Calculated properties

triclinic ordered AsSbS1.5Te1.5 in P-1, no. 2 by HSE06@PBE -> calculated energy band gap 0.62 eV
ZrAgZnC2 in I-4m2, (100) surface, 4.1 Å film by PBE -> E_vac − EF 3.40 eV
orthorhombic ordered W0.5Mo0.5S2 in Pmma, no. 51, two-dimensional crystal, 2-layer-thick film by PET-MAD-S 1.6+D3(BJ) (machine-learned potential) -> energy of cleavage 0.51 J/m2
orthorhombic intermetallic NiCu2 in Immm, no. 71 by PBE -> a 2.532 Å, cell parameter along the b axis 3.593 Å, length of lattice vector c 7.611 Å, ρ 8.911 g cm⁻³, mean nearest-neighbor separation 2.522 Å, min. internuclear distance 2.517 Å
rhombohedral ordered Ga0.5Al0.5N in R3m, no. 160, Pb_Ga defect, 1/7 substitution by PBE -> a 3.203 Å, length of lattice vector c 15.78 Å, ⟨d⟩ from the doped site to its 4 NNs 2.265 Å, per-atom volume change ΔV/V0 4.302 %
orthorhombic MoS3 (molybdenum trisulphide) in Imma, no. 74, Mo_S (q = 0) defect (3-fold site), cell size N_atoms = 32 by PBE -> electronic density of states near the Fermi level (within about 0.4 eV) 0.562 states/eV per atom
MoSTe, neutral S vacancy in a sheet, under +1% of biaxial strain in its plane, 36-atom cell by PBE (remark: doubtful) -> E_vac − E_VBM 4.16 eV
monoclinic Y2HfGeO7 in Cm, no. 8 by PBEsol -> atomic volume 14.9 Å³ per atom
3C-silicon carbide by PBEsol -> atomic volume 10.3 Å³ per atom [observed: volume = 10.35 Å³/atom (diffraction)]
tetragonal intermetallic W2Mo (0 0 1) in I4/mmm, no. 139, 14.2 Å slab by PBEsol -> γ_surf 4.38 J/m2
Ba2ZrTiO6 in Fm-3m, neutral Ba vacancy, 40-atom cell by WC (remark: doubtful: the moment doesn't fit the electron count, so bands are partly filled on this k-mesh) -> total spin magnetic moment of the cell 0.553 μB, maximum local spin moment 0.027 μB
In3PAsSb in Imm2, (100) surface, 6.6 Å film by vdW-DF-cx -> electron affinity χ 4.36 eV
CdTiBr3Cl3, sheet by PET-OMat-S (machine-learned potential) -> E_form -1.38 eV/atom
Al3GaO6 in Cm, neutral O vacancy (site 6 of 6), 30-atom cell by HSEsol -> calculated largest energy gap near the Fermi level 3.670 eV, calculated E_gap (HOMO-LUMO) 3.670 eV [observed: Al3GaO6 (alloy, R-3c): band gap = 7.88 eV (film, XPS energy-loss onset)]
orthorhombic scandium tantalum ruthenium silicide (ScTaRu2Si2) in Pmn2_1, no. 31, (1 0 0)-oriented surface, 8.0 Å slab by r²SCAN+rVV10 -> E_vac − EF 4.47 eV
BaAg2SnS4 in I222, (001) surface, 4.2 Å film by PBE -> E_vac − E_VBM 5.72 eV